Computed values

Rb2KIrO6 (rubidium potassium iridium oxide) in Fm-3m, No. 225
functional: SevenNet-0 (machine-learned potential)
speed of sound (longitudinal, polycrystalline): 3.010 km/s
polycrystalline shear wave velocity: 1.196 km/s
θD^el: 153.1 K

ZnSnP2 (zinc tin phosphide) in P-4m2, No. 115, (001) biaxial strain, ε = +1%
functional: HSE06
calculated energy gap: 1.30 eV
expt.: ZnSnP2 (chalcopyrite, I-42d): band gap = 1.45 eV (300 K, direct, undoped)

LiPtGa2 intermetallic in Fm-3m, No. 225
functional: PBEsol
average volume per atom: 14.1 Å^3/atom
expt.: volume = 13.87 Å³/atom (diffraction)

LiFeTi2O6 (lithium iron titanium oxide) in R3, No. 146
functional: vdW-DF-cx+U
remark: not the ground state
calculated energy gap: 2.35 eV